First-principles data

(001) elemental tin surface (space group Cmce), 9.7 Å film by DFT (PBEsol) => work function 4.00 eV [measured: Sn (I41/amd): work function 4.35 eV]
Si5C3, sheet by r2SCAN meta-GGA => ionization potential 4.97 eV
Ga7P4As3 (space group R3) by HSE06@PBE => calculated widest gap near the Fermi level 2.103 eV, calculated gap between filled and empty levels 2.103 eV
(110) B2 nickel monoaluminide surface (space group Pm-3m), 12.2 Å film by DFT (PBEsol) => work function 4.85 eV [measured: work function 4.8 eV (single crystal, (110) face)]
(110) L10 AuAg surface (space group P4/mmm), 8.2 Å film by PW91 => work function 4.39 eV
(100) CsNa2BO3 surface (space group Pmmn), 8.8 Å film by DFT (PBE) => ionization potential 3.97 eV
InAl3O6 (space group R3) by DFT (PBE) => mean electron effective mass 0.35 electron masses
Sr2CuO3 (space group Immm) by DFT (PBEsol) => volume 14.2 Å³ per atom [measured: volume 14.54 Å³/atom (diffraction)]
wurtzite-kesterite Ag2ZnSiS4 by HSE06@PBE => calculated band gap 2.93 eV [measured: optical gap 3.28 eV (at an unstated temperature, by diffuse reflectance spectroscopy)]
(100) Cu2TlSe2 surface (space group I4/mmm), 5.7 Å film by DFT (PBEsol) => work function 5.15 eV
(010) PdNiGe2 surface (space group Pmc2_1), 5.9 Å film by PET-OMat-S (machine-learned potential) => surface energy 1.26 J/m²
ordered Sn0.25Si0.75O2 (space group C2/m), point defect Ge_Si (site 1 of 2), 1 in 9 by DFT (PBE) => lattice constant a 8.732 Å, lattice constant b 5.740 Å, lattice constant c 4.417 Å, mean distance from the doped site to its 6 nearest neighbours 1.904 Å, change in volume per atom 1.675 %
Hf3S2Se2Te2 (space group C2/m) by r²SCAN+D3(BJ) => lattice constant a 19.50 Å, lattice constant b 3.770 Å, lattice constant c 6.509 Å, density 7.090 g/cm³, mean distance to the nearest neighbour 2.628 Å, β of the conventional cell 97.51 °
(010) CsHClF surface (space group Ima2), 10.3 Å film by SevenNet-l3i5 (machine-learned potential) => surface energy 0.12 J/m²
WMoS2Se2 (space group P3m1), P substituting for S (next to 3 Mo), under -1.5% of biaxial strain in the (0001) plane, 1 in 8 by PET-OMat-S+D3(BJ) (machine-learned potential) => substitution energy 1.50 eV
LiAsSe2 (space group Cc), (010) surface, 5.4 Å film by PBE0@PBE => calculated band gap 2.44 eV [measured: bulk LiAsSe2 (Cc): band gap 1.06 eV (powder)]
(100) Zn3SSe2 surface (space group Cmc2_1), 5.9 Å film by DFT (PBEsol) => ionization potential 6.09 eV
(010) GaAl2PAs2 surface (space group Imm2), 12.0 Å film by HSE06 hybrid DFT => calculated band gap 1.78 eV
Sn2GeSiO8 (space group P2/m) by MACE-MPA-0 (machine-learned potential) => bulk modulus 204 GPa
(11-20) LiMoC2 surface (space group R-3m), 7.7 Å film by r2SCAN meta-GGA (remark: doubtful) => surface energy 0.55 J/m²
(110) ordered Ta0.5Nb0.5 surface (space group Pm-3m), 7.0 Å film by WC => density of states within about 0.2 eV of the Fermi level 1.169 states/eV per atom
Sb3AsO6 (space group P2_1) by rSCAN => mean electron effective mass 1.07 electron masses
Ga4AlIn3O12 (space group R3) by DFT (PBE) => mean electron effective mass 0.20 electron masses
(11-20) Ga4AlN3P2 surface (space group R3m), 3.4 Å film by DFT-LDA => ionization potential 5.93 eV
In2PAs (space group P3m1), (11-20) surface, 6.4 Å film by HSE03 => ionization potential 5.63 eV
(101) FeCu4Al5 surface (space group P4/mmm), 11.5 Å film by PET-OMat-S (machine-learned potential) => surface energy 1.57 J/m²
MnSn2 (space group I4/mcm), (101) surface, 6.2 Å film by DFT-LDA => work function 4.49 eV
Mg2SnSiN4 (space group I-4) by DFT (PBE) => elastic constant C13 122.1 GPa, elastic constant C33 182.9 GPa, elastic constant C44 122.2 GPa
Ta3NbW2C6 (space group P-62m) by r2SCAN meta-GGA => formation energy -0.24 eV per atom
(110) RuAl2Co surface (space group Fm-3m), 4.1 Å film by DFT (PBE) => work function 4.88 eV
wurtzite CdTe (space group P63mc), (10-10) surface, 12.1 Å film by r2SCAN meta-GGA => calculated band gap 1.67 eV [measured: CdTe (P63mc): band gap 1.47 eV (film, UV-Vis absorption)]
Mg2TiGeO6 (space group R3), point defect Li_Mg (site 1 of 2), 1 in 8 by DFT (PBE) => lattice constant a 5.058 Å, lattice constant c 13.97 Å, mean distance from the doped site to its 6 nearest neighbours 2.194 Å, change in volume per atom 0.186 %